Computed values

WMoAl10 [P312], +1% uniaxial strain along [11-20]; DFT-PBEsol; c-axis lattice parameter: 8.816 Å; theoretical density: 4.986 g/cc; mean nearest-neighbour distance: 2.736 Å; smallest first-neighbour distance of molybdenum: 2.732 Å; longest Mo bond length in the first coordination shell: 2.837 Å; avg. transverse strain ε_T: -0.199 %
Hf2GeSiO8 [#82]; DFT-PBEsol (remark: doubtful); c-axis lattice parameter: 10.41 Å; average nearest-neighbor distance at the 8-coordinate Hf site: 2.178 Å
Y2Hf2O5Se2 [#139], 4 GPa; DFT-PBEsol (remark: doubtful); c-axis lattice parameter: 23.82 Å
BiSbSe2Te [#160], uniaxial strain ε = -1% along [1-100]; PBE+D3(BJ); c-axis lattice parameter: 28.93 Å; theoretical density: 7.130 g/cc; mean nearest-neighbour distance: 2.932 Å; smallest first-neighbour distance of antimony: 2.821 Å; longest Sb bond length in the first coordination shell: 2.977 Å; avg. transverse strain ε_T: 0.330 %; vs experiment: unstrained BiSbSe2Te (R3m): a = 4.16, c = 29.41 Å (powder XRD of crushed crystals)
InGaNAs [#160], uniaxial strain ε = +1.5% along [11-20]; DFT-PBEsol; c-axis lattice parameter: 19.71 Å; theoretical density: 6.033 g/cc; mean nearest-neighbour distance: 2.231 Å; smallest first-neighbour distance of indium: 2.165 Å; longest In bond length in the first coordination shell: 2.165 Å; avg. transverse strain ε_T: -0.391 %
Mn4SeTe3 [#187]; DFT-PBEsol (remark: not the ground state; doubtful); c-axis lattice parameter: 11.34 Å
AuBiH4 [Cmmm], at 4.5 GPa; PBE+D3(BJ) (remark: doubtful); c-axis lattice parameter: 3.284 Å; mean nearest-neighbour distance: 1.876 Å
KCoF3 [P4/mmm]; DFT (r2SCAN) (remark: doubtful); c-axis lattice parameter: 4.061 Å
V10Sn3Si3 [#189], (10-10) in-plane biaxial strain of -2.4%; DFT (r2SCAN); c-axis lattice parameter: 4.906 Å; theoretical density: 6.779 g/cc; mean nearest-neighbour distance: 2.443 Å; smallest first-neighbour distance of tin: 2.590 Å; longest Sn bond length in the first coordination shell: 2.907 Å; lattice strain perpendicular to the (10-10) planes: 2.078 %
MoPdGe [P-62m], -3% biaxial strain in the (10-10) plane; DFT-PBE; c-axis lattice parameter: 3.815 Å; theoretical density: 10.10 g/cc; mean nearest-neighbour distance: 2.481 Å; smallest first-neighbour distance of germanium: 2.388 Å; longest Ge bond length in the first coordination shell: 2.687 Å; lattice strain perpendicular to the (10-10) planes: 3.579 %
Li2PdH4 [#139]; DFT (r2SCAN) (remark: doubtful); c-axis lattice parameter: 5.612 Å
SiGe [#194], uniaxial strain ε = -2.4% along [11-20]; DFT-PBEsol; c-axis lattice parameter: 12.88 Å; theoretical density: 3.964 g/cc; mean nearest-neighbour distance: 2.362 Å; smallest first-neighbour distance of germanium: 2.383 Å; longest Ge bond length in the first coordination shell: 2.470 Å; avg. transverse strain ε_T: 0.488 %